DFT results

ZnGdCsTe₃ in Cmcm / HSE06+D3 / a-axis length: 4.359 angstrom / cell parameter along the b axis: 16.223 angstrom / c lattice constant: 11.562 angstrom [lab value: a = 4.416, b = 16.715, c = 11.699 Å (153 K, diffraction, on the paper's own axes)]
wurtzite cadmium sulfide / PBE0 / a-axis length: 4.167 angstrom / c lattice constant: 6.768 angstrom [lab value: a = 4.136, c = 6.713 Å (hexagonal)]
LaCuOTe in P4/nmm / LAK / calculated bandgap: 1.63 eV [lab value: band gap 2.29 eV (powder, 293 K, diffuse reflectance)]
In(OH)3 in R-3 / r²SCAN0 / calculated Eg^dir: 6.02 eV [lab value: In(OH)3 (Im-3): band gap 5.17 eV]
Zn₂EuP₂ in P3̄m1 / HSE06 / spin magnetic moment μS on the europium atom: 6.89 μB
GdCOB (Ca₄GdO(BO₃)₃) in Cm / HSEsol (remark: in its own antiferromagnetic order) / total magnetic moment per atom: 0.00 μB/atom
ZnTm₂BaO₅ in Pnma / RPBE / a-axis length: 12.391 angstrom / cell parameter along the b axis: 5.742 angstrom / c lattice constant: 7.139 angstrom [lab value: a = 12.258, b = 5.684, c = 7.01 Å (diffraction, on the paper's own axes)]
grossite (calcium dialuminate) / SCAN / mean atomic volume: 12.3 Å³ per atom [lab value: volume 12.32 Å³/atom (diffraction)]
Co₃LuB₂ in P6/mmm / r²SCAN+rVV10 / longitudinal sound speed cl: 6.52 km s⁻¹ / transverse sound velocity: 3.85 km s⁻¹ / Debye temperature: 582 K [lab value: Debye temperature 476 K (calorimetric, specific heat)]
C40 niobium disilicide / r2SCAN / cohesive energy per atom: 5.79 eV atom⁻¹
holmium orthovanadate (HoVO₄) in I4₁/amd / HSE06 (remark: 4f levels left out) / calculated bandgap: 4.58 eV [lab value: band gap 3.79 eV (optical absorption)]
iron disilicide (FeSi₂) in Cmce / revTPSS / longitudinal sound speed cl: 8.73 km s⁻¹ / transverse sound velocity: 5.26 km s⁻¹ / Debye temperature: 754 K [lab value: Debye temperature 618 K (beta, from Mössbauer f-factor, 300-850 K, Mössbauer spectroscopy)]
USi2 in I41/amd / revPBE / spin magnetic moment μS on the uranium atom: 1.75 μB
lead (Pb) in Fm3̄m / r²SCANh / mean atomic volume: 30.8 Å³ per atom [lab value: volume 30.32 Å³/atom (diffraction)]
Ag7PbP3S12 in P21/c / r²SCAN0 (remark: it relaxed far from the starting structure) / calculated bandgap: 3.76 eV [lab value: Ag7PbP3S12 (monoclinic): band gap 2.09 eV]
BaFeSi4O10 in P4/ncc / PBE / mean atomic volume: 14.8 Å³ per atom [lab value: volume 14.19 Å³/atom (diffraction)]